According to LDA, a sheet of 1T-tantalum disulfide [P-3m1, trigonal] (4 layers) has an E_vac − EF of 5.36 eV. As measured, TaS2 (P-3m1) has a work function of 5.2 eV.

According to r²SCAN, SrMgO2 [Pnma] (remark: doubtful: it includes the strain energy of another functional's geometry) has an E_form of -2.87 eV per atom.